First-principles data

compound; symmetry; system; theory; remark; cell volume per atom [Å3/atom]; experiment
CsK5Sb2; P3m1; -; PET-OMAD-S (machine-learned potential); -; 43; -
CaNi3Si2; P6/mmm; -2% biaxial strain in the (10-10) plane; PET-OMat-S (machine-learned potential); -; 14; -
LiNaBi2Ti4O12; Amm2; -; DFT-PBEsol; doubtful: it relaxed to a cell whose proportions differ from the given one's by over 8%; 12; -
Mg2SnO4 (magnesium tin oxide); P-3m1, #164; -; SevenNet-l3i5+D3(BJ) (machine-learned potential); -; 12; -
Be2HgZnTeSe3; Cm, #8; -1.6% equibiaxial strain in (001); DFT-r2SCAN; -; 22; -
Pb3SnS4 (lead tin sulfide); Cmmm, #65; at 4.5 GPa; PET-OMat-S (machine-learned potential); -; 25; -
Pb2ZnO2Cl2; C2/m, #12; -; r2SCAN+rVV10; -; 20; -
Ni3Si (nickel silicide); Pm-3m, #221; +1% equibiaxial strain in (110); MS-PBEl; -; 11; -
Fe-Ir-Cd compound FeIr4Cd3; P4/mmm, #123; -; MACE-MPA-0 (machine-learned potential); -; 16; -
Cu8Ge (copper germanide); I4/mmm, #139; -0.5% equibiaxial strain in (001); PET-MAD-S 1.6 (machine-learned potential); -; 12; -
Fe3Si (iron silicide); Fm-3m, #225; uniaxial [111] strain of -1.5%; SevenNet-0 (machine-learned potential); -; 11; unstrained Fe3Si (Fm-3m): volume = 11.34 Å³/atom (diffraction)
Mg3MnO4 (magnesium manganese oxide); Pmmm, #47; -; DFT-PBEsol; -; 10; -